Task: estimate the vdW-DF-C09 result for brannerite-type zinc metavanadate (+3% biaxial strain in the (010) plane).
Answer: theoretical band gap Eg 2.4 eV
Measurements on unstrained ZnV2O6 (C2/m) find a band gap of 2.09 eV (powder, diffuse reflectance).

Task: estimate the PBEsol result for Y2ScGaN4 [Pmmm].
Answer: directionally averaged hole effective mass (harmonic mean) 0.317 m0

Q: What does N12 give for MnFe3PtNi3 [Cm] (remark: not the ground state)?
A: The magnetization M is 1.4 μ_B/atom.

Q: What does PET-MAD-S 1.6 (machine-learned potential) give for Ni3InSnS2 [R-3m] (-1.5% biaxial strain in the (0001) plane)?
A: The E_strain is 3.334 meV per atom and the mean biaxial stress (tension positive) is -2.287 GPa.